Calculated properties

| Crystal | Space group | Case | Method | Calculated band gap [eV] | experiment |
|---|---|---|---|---|---|
| monoclinic Pb2 Se1 Te1 | P21/m, monoclinic | - | HSE06 | 1.0 | PbSe0.5Te0.5 (alloy, Fm-3m): band gap = 0.3 eV (300 K, optical gap) |
| orthorhombic O6 Pb2 Sn1 Ti1 | Pmm2, orthorhombic | +1.5% biaxial strain in the (010) plane | vdW-DF-cx | 1.6 | - |
| monoclinic Mo1 O4 W1 | Cm, monoclinic | - | HSE06@PBE | 1.6 | - |
| monoclinic Ge1 Mg2 N4 Sn1 | Pc, monoclinic | +0.75% biaxial strain in the (100) plane | PBEsol+D3 | 1.6 | - |
| cubic Ca1 Hf1 O6 Pb1 Sn1 | F-43m, cubic | - | LDA | 3.2 | - |
| tetragonal Al3 As1 Sb2 | P-4m2, tetragonal | +0.75% uniaxial strain along [001] | AM05 | 0.8 | - |
| monoclinic In1 N2 Sc1 | Cm, monoclinic | - | RPBE | 1.0 | - |
| orthorhombic C3 Hf4 N1 | Cmmm, orthorhombic | +3% uniaxial strain along [100], other dimensions held | PBE | 0.0 | - |